compound  space group  case  functional  remark  result  observed
Ta5Sn  Cmmm  -  the RPA on formation and cohesion (on r²SCAN's orbitals)  from white Sn  energy of formation from the elements within the RPA -0.07 eV atom⁻¹  -
SrV4O8  C2/m  -  HSE06  -  theoretical electronic band gap 1.95 eV  -
Cu₂ZnO₄  I4₁/amd  -  HSE06  -  bulk modulus calculated with the HSE06 hybrid functional 86.9 GPa; G_HSE06 43 GPa; E (HSE06) 112 GPa  -
Be₄SbO₇  F4̄3m  -  r2SCAN  -  bulk modulus B 194 GPa  -
La2AgAuCd  Cmmm  (221) surface  r2SCAN  -  electron work function 3.10 eV  -
Ni₂Mo₃O₈  P6₃mc  -  a test of r²SCAN+U's magnetic order (no splitting calculated)  not an altermagnet  average altermagnetic spin splitting (HSE06) 0.000 eV  -
TiNb₂C₂ (0001)  R3̄m  -  r2SCAN  -  E_surf 2.68 J/m2  -
Mn₆Ni₁₆P₇  Fm3̄m  -  r2SCAN  -  atomic volume 11.2 Å³/atom  volume 11.57 Å³/atom (diffraction)
cobalt arsenate  P2₁/c  -  PET-OMat corrected by r²SCAN+U, by classical dynamics at 300 K  -  linear CTE at 300 K (MD, DFT-corrected potential) 11.2 ppm/K  -
GdMg₅Sb₄ (101̄3)  P3̄m1  -  r2SCAN  -  E_surf 0.52 J/m2  -
C₁₂N₂Br₂F₈ (3 0 2̄)  P2₁/c  -  r²SCAN+D4  -  E_surf 0.10 J/m2  -
full-Heusler Co₂FeSn  -  -  r2SCAN  -  ΔH_f -0.05 eV atom⁻¹  -